Computed values

compound & space group & theory & atomic volume [Å^3/atom] & expt. \\
\hline
monoclinic TaPdTe$_{2}$ & P2$_{1}$/c, no. 14 & rVV10 & 25.3 & - \\
orthorhombic Ir$_{5}$Al$_{6}$ & Immm, no. 71 & r²SCAN & 14.3 & - \\
monoclinic iridium triiodide & C2/m, no. 12 & rev-vdW-DF2 & 34.0 & - \\
orthorhombic TiBi$_{2}$ & Fddd, no. 70 & r²SCAN & 24.3 & - \\
LaPSe & Pnma & r²SCAN & 25.1 & - \\
cubic MnNi$_{2}$Zn & Fm$\bar{3}$m, no. 225 & PBEsol & 11.5 & - \\
tetragonal LaCoSi$_{3}$ & I4mm, no. 107 & PBEsol & 16.5 & - \\
AgSe2TaO7 & Cmcm & r²SCAN+D3(BJ) & 13.8 & volume = 13.96 Å³/atom (293 K, diffraction) \\
AgZn2GaO4 & I222 & PBEsol & 12.6 & - \\
triclinic Ba$_{2}$PN$_{3}$ & P$\bar{1}$, no. 2 & r²SCAN & 17.2 & - \\
monoclinic Zr$_{4}$AsSe$_{2}$S$_{3}$ & C2/m, no. 12 & SevenNet-0 (machine-learned potential) & 22.6 & - \\
orthorhombic YNi$_{2}$Zn & Pmma, no. 51 & r²SCAN & 15.9 & - \\
orthorhombic Ta$_{3}$WAl$_{12}$ & Immm, no. 71 & EAM (force field) & 16.8 & - \\
monoclinic Ti$_{2}$TaNbCo$_{4}$Al$_{4}$ & Cm, no. 8 & PET-OMat-S (machine-learned potential) & 14.1 & - \\
monoclinic HfW$_{3}$Pd$_{4}$Si$_{4}$ & Pm, no. 6 & PBEsol & 14.5 & - \\
Ca2IrRhZn4 & Amm2 & HSE06 & 19.5 & - \\